Calculated properties

We ran DFT-LDA on a sheet of In2Ga2S3Se (Cm) (2 layers) and found that its calculated smallest valence-to-conduction band gap at the same k-point is 1.570 eV.
We ran vdW-DF3-opt2 on the (110) surface of MgZrNi2Bi2 (I-42d) (4.4 Å film) and found that its calculated smallest valence-to-conduction band gap at the same k-point is 0.259 eV.
We ran HSE06 hybrid DFT on Hf2RuPdBi2 (I-42d) and found that its calculated smallest valence-to-conduction band gap at the same k-point is 0.714 eV and its direction-averaged hole mass m_h (harmonic mean) is 0.303 m_e.
When the (100) surface of CuIn2PSe2 (I-4m2) (4.1 Å film) is calculated with HSE12, the calculated smallest valence-to-conduction band gap at the same k-point is 1.714 eV.
We ran r2SCAN meta-GGA on the (010) surface of CsRbIn2O2 (Cm) (7.1 Å film) (remark: doubtful: the cells may differ in a second way, such as a distortion that only some of them made, so their differences needn't come from the stated change) and found that its calculated smallest valence-to-conduction band gap at the same k-point is 1.360 eV.
When the (11-20) surface of BeZnTe2 (P3m1) (thickness t = 8.2 Å) is calculated with HSE12s, the calculated smallest valence-to-conduction band gap at the same k-point is 3.220 eV.
We ran HSE06 hybrid DFT on the (110) surface of cesium hexafluorotitanate (Fm-3m) (thickness t = 6.4 Å) and found that its calculated smallest valence-to-conduction band gap at the same k-point is 7.393 eV.
When the (001) surface of BiAsS3 (Pnma) (thickness t = 19.5 Å) is calculated with HISS, the calculated smallest valence-to-conduction band gap at the same k-point is 1.843 eV.
When a 2D sheet of AsSe2 (C2/m) (3L) is calculated with HSE06+D3, the calculated smallest valence-to-conduction band gap at the same k-point is 1.589 eV.
We ran GLLB-SC on the (001) surface of Li2O (Pnma) (11.7 Å film) and found that its calculated smallest valence-to-conduction band gap at the same k-point is 7.211 eV.
When the (100) surface of MgAg2SiTe4 (I-42m) (6.3 Å film) is calculated with HSE06 hybrid DFT (remark: doubtful: the cells may differ in a second way, such as a distortion that only some of them made, so their differences needn't come from the stated change), the calculated smallest valence-to-conduction band gap at the same k-point is 2.624 eV.
We ran HSE06 hybrid DFT on the (010) surface of Mg2AgInSe4 (Cm) (thickness t = 8.5 Å) and found that its calculated smallest valence-to-conduction band gap at the same k-point is 2.234 eV.
When ordered Mg0.2Hg0.4Zn0.4Te (R3m) is calculated with HSE06 hybrid DFT, the calculated smallest valence-to-conduction band gap at the same k-point is 1.034 eV.
We ran TPSS on the (010) surface of SnSi6C (Cm) (thickness t = 7.3 Å) (remark: doubtful: the gap is so narrow that the bands may be crossed or inverted) and found that its calculated smallest valence-to-conduction band gap at the same k-point is 0.272 eV.
We ran HISS on the (11-20) surface of MgLu2TiO6 (R-3) (10.9 Å film) and found that its calculated smallest valence-to-conduction band gap at the same k-point is 5.800 eV.
When IrAsTe (P213) is calculated with r²SCAN+rVV10, the calculated smallest valence-to-conduction band gap at the same k-point is 1.615 eV.
Measurements on bulk HgS (α, P3121) find a band gap of 2.03 eV (direct). When the (101) surface of mercury sulfide (P4_2/mnm) (thickness t = 14.4 Å) is calculated with HSE06 hybrid DFT, the calculated smallest valence-to-conduction band gap at the same k-point is 2.965 eV.
We ran GGA-PBEsol on the (101) surface of ordered Sn0.2Ge0.8 (I4_1/a) (9.9 Å slab, dangling bonds saturated with H) and found that its calculated smallest valence-to-conduction band gap at the same k-point is 1.137 eV.
When a 2D sheet of PdN2O6 (P2_1/c) (2L) is calculated with v2-sregTM, the calculated smallest valence-to-conduction band gap at the same k-point is 1.752 eV.
We ran HISS on the (10-11) surface of Ca2SF2 (P-3m1) (thickness t = 9.0 Å) and found that its calculated smallest valence-to-conduction band gap at the same k-point is 1.961 eV.
We ran HSEsol on the (100) surface of KAgSe (P4/nmm) (thickness t = 4.4 Å) and found that its calculated smallest valence-to-conduction band gap at the same k-point is 1.352 eV.
We ran HISS on the (100) surface of ordered Mg0.4Cd0.6Se0.4Te0.6 (Imm2) (thickness t = 6.7 Å) (remark: doubtful: the cells may differ in a second way, such as a distortion that only some of them made, so their differences needn't come from the stated change) and found that its calculated smallest valence-to-conduction band gap at the same k-point is 2.588 eV.
When Zn6Se5Te (P31m) is calculated with r2SCAN meta-GGA, the calculated smallest valence-to-conduction band gap at the same k-point is 1.768 eV.
We ran rMS-RPBEl on the (001) surface of HfSn2SiO8 (Immm) (thickness t = 10.0 Å) and found that its calculated smallest valence-to-conduction band gap at the same k-point is 1.854 eV.
We ran PBEsol+D3(BJ) on the (11-20) surface of InAlO3 (R3c) (thickness t = 10.3 Å) and found that its calculated smallest valence-to-conduction band gap at the same k-point is 1.938 eV.
We ran HISS on the (100) surface of CuAsSe2 (Pna21) (3.8 Å film) and found that its calculated smallest valence-to-conduction band gap at the same k-point is 1.735 eV.
When the (10-11) surface of CaAg2S2 (P-3m1) (thickness t = 9.5 Å) is calculated with N12-SX, the calculated smallest valence-to-conduction band gap at the same k-point is 2.096 eV.
We ran GGA-PBEsol on the (010) surface of PbSnS2 (Pmmn) (thickness t = 5.8 Å) and found that its calculated smallest valence-to-conduction band gap at the same k-point is 1.295 eV.
We ran HSE06 hybrid DFT on the (11-20) surface of GaAl2BP4 (P3m1) (thickness t = 5.5 Å) and found that its calculated smallest valence-to-conduction band gap at the same k-point is 1.155 eV.
We ran DFT-LDA on a 2D sheet of Sb6S4Te5 (C2/m) (1 monolayer) and found that its calculated smallest valence-to-conduction band gap at the same k-point is 0.842 eV.
When the (11-20) surface of ordered Mg0.5Cd0.25Hg0.25Te (P3m1) (thickness t = 4.6 Å) is calculated with HISS, the calculated smallest valence-to-conduction band gap at the same k-point is 3.264 eV.
In experiments on bulk HfO2 (monoclinic, P21/c), the smallest direct gap is 5.61 eV (powder, 300 K, diffuse reflectance). When the (100) surface of monoclinic hafnium oxide (thickness t = 15.1 Å) is calculated with sX-LDA, the calculated smallest valence-to-conduction band gap at the same k-point is 4.883 eV.